At the hybrid DFT (HSE06) level, ClF2K (No. 123) shows a calculated lowest direct bandgap of 4.29 eV. At the DFT (r2SCAN) level, Al2FeNi (No. 225) shows a maximum local magnetic moment of 1.50 μ_B, a μ0M of 0.00 T, a Fermi-level spin polarization magnitude of 0.0 % and an energy of the lowest non-ferromagnetic order relative to the ferromagnetic state of -107.1 meV per magnetic atom. According to DFT (r2SCAN), Mg3O5Si (No. 148) has a magnetization M of 0.00 μB per atom. According to DFT (r2SCAN), ClCsHg (No. 194) has a formation enthalpy of -1.41 eV per atom. At the r²SCAN+rVV10 level, CaRb2S4Si (No. 121) shows a calculated energy gap of 3.72 eV. At the hybrid DFT (HSE06) level, As2Se2Te (No. 160) shows a calculated lowest direct bandgap of 0.93 eV and a calculated Eg (with SOC) of 0.72 eV. Measurements on As2Se2Te (amorphous) find an optical gap of 1.0 eV (298 K, glass; edge at 15% transmission, 0.178 cm thick (absorption about 8 cm-1), optical transmission). According to DFT (r2SCAN), K2Sn4Sr (No. 140) has a formation enthalpy of -0.41 eV per atom. According to r²SCAN+rVV10, I10ThTl6 (No. 2) has a mass density of 6.38 g/cm³ and an E_coh of 2.96 eV per atom. At the r²SCAN+rVV10 level, Ag3LiTe4Ti (No. 215) shows a volume per atom of 29.0 Å³ per atom. At the r²SCAN+U+rVV10 level, Co3O4 (No. 65) shows a volume per atom of 9.7 Å³ per atom. When Co3O4 (Fd-3m) is measured, the volume is 9.37 Å³/atom (diffraction). At the r²SCAN+U level, LaMnO4 (I41/amd) shows a maximum local magnetic moment of 1.53 μ_B, a μ0M of 0.00 T and an energy of the lowest non-ferromagnetic order relative to the ferromagnetic state of -4 meV per magnetic atom. At the DFT (r2SCAN) level, SrB3PO8 (P3) (no spin) shows a volume per atom of 10.6 Å³ per atom. At the DFT (PBE) level, C3OsTa4 (No. 194) shows a mass density of 15.60 g/cm³, a decomposition energy ΔEd (compound minus competing phases) of 64 meV atom⁻¹, an E_coh of 8.56 eV per atom and a density of states at the Fermi level of 0.48 per eV per atom. According to DFT (r2SCAN), CsF3Sr (No. 204) has a calculated energy gap of 7.23 eV. According to DFT (r2SCAN), WFe2Co3Al4 (R-3m) has a formation enthalpy of -0.34 eV per atom. At the DFT (r2SCAN) level, C3IrMnN3 (No. 63) shows a formation enthalpy of 0.05 eV per atom.